| crystal | symmetry | case | theory | remark | result | experiment |
|---|---|---|---|---|---|---|
| Ag3PS4 | Pmn21 | - | HSE | - | volume 22.0 Å³/atom | volume = 21.32 Å³/atom (diffraction) |
| γ-indium monoselenide | R3m | uniaxial strain ∥ [1-100]: -3% | TASK | - | calculated smallest direct gap 1.783 eV | unstrained InSe (rhombohedral, R3m): smallest direct gap = 1.35 eV |
| yttrium aluminum nitride Y6Al2N | Fm-3m | - | MS-B86bl | - | volume 24.9 Å³/atom | - |
| intermetallic V5Mo | P2/m | - | DFT-LDA | - | density of states within about 0.4 eV of the Fermi level 1.382 states/eV per atom | - |
| tin silicide Sn2Si | P-3m1 | - | r²SCAN | - | volume 29.9 Å³/atom | - |
| ordered Sr0.5Ca0.5Mg2GaSn | Amm2 | - | PET-MAD-S 1.6 (machine-learned potential) | - | lowest optical phonon at the zone centre (negative if imaginary) 77.14 cm⁻¹ | - |
| LaAuAs | P3m1 | - | vdW-DF-C09 | - | density of states within about 0.2 eV of the Fermi level 0.629 states/eV per atom; mean Fermi velocity 3.713 10⁵ m/s | - |
| NaCu3SSe | P3m1 | - | HSE03 | - | calculated band gap 1.86 eV | - |
| hafnium tin antimonide Hf2SnSb3 | P-4m2 | +2.25% biaxial strain parallel to (100), zero out-of-plane strain | WC | - | calculated band gap 0.00 eV | - |
| magnesium gallate (MgGa2O4) | Cmcm | - | WC | - | mean electron effective mass 0.26 m_e | - |
| ordered Ba0.5Sr0.5Sn2As2 | P2/m | - | rVV10 | - | lowest optical phonon at the zone centre (negative if imaginary) 54.31 cm⁻¹ | - |
| CsAu | Fm-3m | - | SevenNet-0 (machine-learned potential) | - | volume 53.1 Å³/atom | CsAu (Pm-3m): volume = 38.60 Å³/atom (293 K, diffraction) |
| intermetallic ZrScAg8 | P4/m | - | r²SCAN | - | volume 17.8 Å³/atom | - |
| BaCaOSe | P63mc | - | r²SCAN | - | mean electron effective mass 0.35 m_e | - |
| ZnPb4SSe4 | Imm2 | - | GGA-PBEsol | without LO-TO splitting | highest zone-center phonon frequency 189 cm-1 | - |
| magnesium telluride (MgTe) | F-43m | - | GGA-PBEsol | - | static dielectric constant 7.9 | MgTe (β, wurtzite, P63mc): static permittivity = 6.1 |
| ScAsS3 | R3c | - | BLYP | - | formation energy -1.11 eV/atom | - |
| SRO (SrRuO3) | I4/mcm | under uniaxial strain of +2% in the [001] direction, other dimensions fixed | AM05 | - | density of states within about 0.2 eV of the Fermi level 0.553 states/eV per atom; spin polarisation near the Fermi level -12.22 %; largest spin moment on one atom 1.141 μB | unstrained SrRuO3 (Pnma): ordered moment = 1.4 μB (for Ru, neutron powder diffraction) |
| WPt | Pmma | - | PET-OMat-S (machine-learned potential) | - | volume 15.6 Å³/atom | - |
| lanthanum yttrium tantalum oxide LaYTa2O8 | P2 | +2.4% (001) biaxial strain | HSE06+BSE | doubtful | binding energy of the lowest direct exciton 1.009 eV; refractive index at 589 nm with excitons 2.168 | - |
| ordered Hg0.4Zn0.6S0.6Se0.4 | R3m | - | M08-SO | - | calculated smallest direct gap 2.671 eV | - |
| cubic antiperovskite Ca3NBi | - | under 2 GPa | PET-OMAD-S (machine-learned potential) | - | mean lattice thermal conductivity at 300 K 4.828 W/(m K); mean lattice thermal conductivity at 300 K with a single isotope of each element 4.892 W/(m K) | - |
| Ti4Ta3VMn2 | Amm2 | - | MACE-MPA-0 (machine-learned potential) | - | bulk modulus 145 GPa | - |
| ordered Mg0.2Cd0.8Se | I-4m2 | - | sX-LDA | - | calculated band gap 1.54 eV | - |